Compound; Space group; System; Method; Remark; Result; lab value
LiSr₂Ge₃; Pnnm, #58; neutral Sr monovacancy (11-fold site), 48-atom cell, from the pure elements; LDA; doubtful: it includes the strain energy of another functional's geometry; formation enthalpy 3.17 eV; -
RhCuAl2; Pmm2; neutral Rh-on-Al antisite (next to 6 Cu and 2 Rh), 24-atom cell, from the pure elements; SevenNet-l3i5 (machine-learned potential); doubtful: it relaxed to a cell whose proportions differ from the given one's by over 8%; formation enthalpy 0.03 eV; -
monoclinic NaOH; P2₁/m, #11; Ba replacing Na, 12.5% Ba; PBEsol0; doubtful; "M_tot per cell 0.250 Bohr magnetons; maximum site-projected spin moment 0.004 Bohr magnetons"; -
WMoSe2Te2; Pm; -; GLLB-SC; -; harmonic mean of the directional hole effective masses 1.205 m_e; -
Al₄GaAs₅; Cm, #8; -; r²SCAN; -; "cell length a 6.944 Å; unit cell dimension b 4.021 Å; c-axis length 16.52 Å; crystal density 4.015 g/cm³; average nearest-neighbour interatomic distance 2.455 Å; mean nearest-neighbour (NN) distance of aluminum for a coordination number of 4 2.457 Å"; -
Al; -; -; optB88-vdW; -; "near-Fermi-level density of states (DOS, window half-width ≈ 0.4 eV) 0.417 states/eV per atom; Hill-averaged shear modulus GH 20.62 GPa; VRH-averaged elastic modulus E 56.27 GPa; elastic constant C11 93.33 GPa; elastic constant C12 56.89 GPa; elastic constant C44 22.40 GPa"; shear modulus 26.5 GPa (isotropic-solid value), Young's modulus 70 GPa (bulk), C11 106.43 GPa (fcc, single crystal, 300 K, adiabatic), C12 62.6 GPa (single crystal, 293 K, ultrasonic), C44 28.4 GPa (cubic, single crystal)
AlNbO₄; Cmmm, #65; (100) surface plane, 9.5 Å film; r²SCAN; -; work function φ 6.82 eV; -
InGaNAs; P3m1; S substituting for As, 25% S; PBEsol+D3; -; near-Fermi-level density of states (DOS, window half-width ≈ 0.4 eV) 0.257 states/eV per atom; -
RuCoSi₂; P2₁, #4; (100) surface plane, 9.1 Å film; GGA-PBEsol; -; E_surf 2.69 J/m2; -
Pt₄GeSi₃; Pmc2₁, #26; neutral interstitial Si, 32-atom cell; LAK; -; near-Fermi-level density of states (DOS, window half-width ≈ 0.4 eV) 0.272 states/eV per atom; -
CoNi₂; P-3m1, #164; (0001) surface plane, 12.0 Å film; GGA-PBEsol; -; "average nearest-neighbour interatomic distance 2.433 Å; film thickness (nucleus to nucleus) 9.967 Å; shortest interatomic distance 2.424 Å"; -
VTaO4; Cmmm; -; GGA-PBE; -; "near-Fermi-level density of states (DOS, window half-width ≈ 0.2 eV) 0.526 states/eV per atom; DOS spin polarization near EF 90.42 %; maximum site-projected spin moment 1.690 Bohr magnetons"; -
InN; -; (11-20) surface plane, 5.3 Å film; GGA-PBEsol; -; E_surf 1.49 J/m2; -
HfGeSi4N8; Pm; -; GGA-PBE; doubtful: it includes the strain energy of another functional's geometry; formation energy per atom -0.93 eV atom⁻¹; -
CdCl₂; R-3m, #166; 2D sheet, 1 layer; r²SCAN+D4; -; cleavage energy Ecl 0.16 J/m2; -
In₃AlGa₂N₆; P31m, #157; (10-10) surface plane, 15.2 Å film; r²SCAN; -; electron affinity χ 4.45 eV; -
YScTa2O8; P2; P substituting for O (next to 1 Ta), 1 in 16; GGA-PBE; -; "cell length a 5.138 Å; unit cell dimension b 5.814 Å; c-axis length 5.219 Å; mean separation between the doped site and its nearest neighbour (NN) 2.455 Å; ΔV_atom/V_atom 3.390 %"; -
In₅AsSb₄; I-4m2, #119; -; PET-MAD-S 1.6 (machine-learned potential); -; formation energy per atom -0.25 eV atom⁻¹; -
SiGe; R-3m; (0001) surface, 6.5 Å film, hydrogen-capped; LDA; -; calculated lowest direct band-gap energy E_dir 1.215 eV; -
alpha-cristobalite SiO2; P41212; (100) surface, 7.6 Å film; HSE; -; electron affinity χ 1.93 eV; SiO2 (phase not stated): electron affinity 0.9 eV
In2SeS; -; neutral S vacancy in a sheet, 36-atom cell; HSE03; -; "calculated widest band gap in the vicinity of the Fermi level 1.309 eV; calculated HOMO-LUMO gap 1.309 eV"; -
VNbS₄; P-6m2, #187; neutral S monovacancy (next to 3 V), 24-atom cell; PBE+D3(BJ); -; "mean outward relaxation of the nearest neighbours around the defect 0.213 Å; max. displacement of host atoms 0.609 Å"; -
Tl₂ZnI₃Cl; P2₁, #4; -; PBE0; doubtful: it includes the strain energy of another functional's geometry; enthalpy of mixing ΔH_mix from the P21 end members Tl₂ZnI₄ and Tl₂ZnCl₄ 2.540 meV atom⁻¹; -
NbMoN₂; P6₃/mmc, #194; -; GGA-PBE; -; near-Fermi-level density of states (DOS, window half-width ≈ 0.2 eV) 0.353 states/eV per atom; -
K₃Cl₂Br; Immm, #71; (001) surface plane, 6.9 Å film; PBE0@PBE; -; IP 6.87 eV; -
NiTi; P21/m; under -1.5% of biaxial strain in the (010) plane; GGA-PBE; -; "cell length a 2.883 Å; unit cell dimension b 4.086 Å; c-axis length 4.849 Å"; NiTi (B19' monoclinic martensite, P21/m): a = 2.88, b = 4.115, c = 4.654 Å (100 K, synchrotron powder XRD, on the paper's own axes)
MgCuAs; P4/nmm, #129; (001) surface plane, 19.0 Å film; GGA-PBE; -; near-Fermi-level density of states (DOS, window half-width ≈ 0.2 eV) 0.084 states/eV per atom; -
TaWMo₂; P2/m, #10; -; r²SCAN; -; near-Fermi-level density of states (DOS, window half-width ≈ 0.4 eV) 0.427 states/eV per atom; -
Cu4ICl3; P-43m; -; WC; -; calculated band gap 0.58 eV; -
MgAl₂; P-3m1, #164; (11-20) surface plane, 5.9 Å film; LDA; -; E_surf 0.91 J/m2; -
Ag₂BrI; R3m, #160; -; PET-MAD-S 1.6+D3(BJ) (machine-learned potential); -; V/N 32.2 Å3/atom; -
CsKH₂F₄; I422, #97; neutral Cs on the K site, under +1.6% of biaxial strain in the (001) plane, 32-atom cell, from the pure elements; GGA-PBEsol; -; formation enthalpy -0.24 eV; -